DFT results

With DFT-LDA, we obtain for the (010) surface of ScAlN2 (space group Pna21) (3.4 Å film) an electron affinity (EA) of 2.18 eV.

With r2SCAN meta-GGA, we obtain for In(Si) in SnSiC2 (space group R3m, rhombohedral) (1 out of 7) (remark: doubtful: it includes the strain energy of another functional's geometry) a substitutional energy of 2.27 eV.

With DFT (PBEsol), we obtain for La4HfZr2O12 (space group R-3) a mass per unit volume of 7.190 g/cm3, an average distance from each atom to its closest neighbor of 2.133 angstrom, a unit-cell parameter a of 5.797 angstrom, a unit-cell parameter c of 26.39 angstrom, a mean bond length at the Zr site for 6-fold coordination of 2.103 angstrom and a mean bond length at the Hf site for 6-fold coordination of 2.077 angstrom.

With DFT (PBE), we obtain for the (001) surface of PdPtTe2 (space group C2/m) (13.6 Å film) an electron work function of 4.82 eV.

With DFT (PBE), we obtain for the (11-20) CdMnSSe surface (space group R3m, rhombohedral) (7.6-Å-thick slab) (remark: not the ground state) an electron work function of 4.42 eV.

With PBE+D3(BJ), we obtain for Br(S) in In4Se3S (space group P3m1, trigonal) (1 out of 4) (remark: doubtful: the moment doesn't fit the electron count, so bands are partly filled on this k-mesh) a net spin magnetisation per cell of 0.556 Bohr magnetons and a maximum site-projected spin moment of 0.036 Bohr magnetons.

Calculations on ScIn2Al3N6 (space group P3m1, trigonal) with MACE-MPA-0 (machine-learned potential) yield a formation energy referenced to the P3m1 phases of InAlN2 and ScAlN2 of -1.416 meV per atom.

With DFT (PBE), we obtain for the (010) monoclinic hafnium oxide surface (space group P21/c, monoclinic) (10.4-Å-thick slab) (remark: doubtful: the cell's symmetry or starting geometry may have kept it from a lower structure) a surface energy of 2.45 J m-2.

With PW91, we obtain for In substituting for Ge (site 2 of 2) in Ge3SiO8 (space group C2) (1 in 6) a net spin magnetisation per cell of 1 Bohr magnetons and a maximum site-projected spin moment of 0.262 Bohr magnetons.

Experiment gives ZrO2 (phase not stated) an electron affinity of 2.5 eV. With DFT (PBEsol), we obtain for the (100) zirconia surface (space group P42/nmc, tetragonal) (7.2-Å-thick slab) an electron affinity (EA) of 2.46 eV.

Measurements on bulk NaBr (NaCl structure, Fm-3m) find a band gap of 7.5 eV. Calculations on the (001) surface of rock-salt NaBr (space group Fm-3m) (11.8 Å film) with r2SCAN meta-GGA yield a computed min. direct gap of 5.116 eV.

With DFT (PBEsol), we obtain for the (100) FeB-type titanium monosilicide surface (space group Pnma, orthorhombic) (12.9-Å-thick slab) an electron work function of 2.98 eV.

Experimentally, bulk Ag3PS4 (Pmn21) has an optical gap of 2.43 eV (at room temperature, by diffuse reflectance). Calculations on the (100) silver thiophosphate surface (space group Pmn21, orthorhombic) (3.8-Å-thick slab) with PBE0@PBE yield a computed min. direct gap of 3.603 eV.

Calculations on the (100) matlockite PbFCl surface (8.1-Å-thick slab) with DFT-LDA (remark: doubtful: it includes the strain energy of another functional's geometry) yield a surface energy of 0.42 J m-2.

In experiments on bulk Si3N4 (amorphous), the band gap is 5.0 eV (approximate value). Calculations on the (0001) surface of β-Si3N4 (space group P63/m) (7.3 Å film) with HSE06@PBE yield a computed band gap of 3.30 eV.

Calculations on the (100) MnP-type platinum silicide surface (13.9-Å-thick slab) with PET-OMAD-S (machine-learned potential) yield a surface energy of 1.62 J m-2.

Calculations on the (010) YGaAl2N4 surface (space group C2/m, monoclinic) (7.7-Å-thick slab) with DFT (PBEsol) yield a surface energy of 2.29 J m-2.

With DFT (PBE), we obtain for the (10-10) wurtzite aluminum arsenide surface (space group P63mc, hexagonal) (7.0-Å-thick slab) a surface energy of 0.61 J m-2.

With RPBE, we obtain for Si(Ga) in GaAlBi2 (space group P3m1, trigonal) (doped with 25% silicon and biaxially strained by +2% in the (0001) plane) an electronic density of states near the Fermi level (within about 0.4 eV) of 0.222 states/eV per atom.

Calculations on W(Ti) in ZrTiC2 (space group R-3m, rhombohedral) (with 25% tungsten) with DFT (PBE) yield an electronic density of states near the Fermi level (within about 0.4 eV) of 0.261 states/eV per atom.

With AM05, we obtain for Zn(Al) in Al2Cu (space group P-3m1, trigonal) (with 12.5% zinc) an electronic density of states near the Fermi level (within about 0.4 eV) of 0.303 states/eV per atom.

Calculations on a thin (001)-oriented layer of cadmium oxide (t ≈ 7 Å, outermost Cd atoms replaced with Mn) with DFT (PBEsol) yield an average distance from each atom to its closest neighbor of 2.196 angstrom, a distance between the outermost atomic planes of 4.500 angstrom and a shortest interatomic distance between a substituted site and the remainder of the film of 2.142 angstrom.

With DFT (PBEsol), we obtain for Cd(In) (site 2 of 2) in bixbyite indium oxide (1 out of 16) a substitutional energy of 3.04 eV.

Calculations on the (11-20) NiAs-type chromium antimonide surface (6.0-Å-thick slab) with DFT (PBEsol) yield a total magnetic moment per atom of 1.52 μB per atom.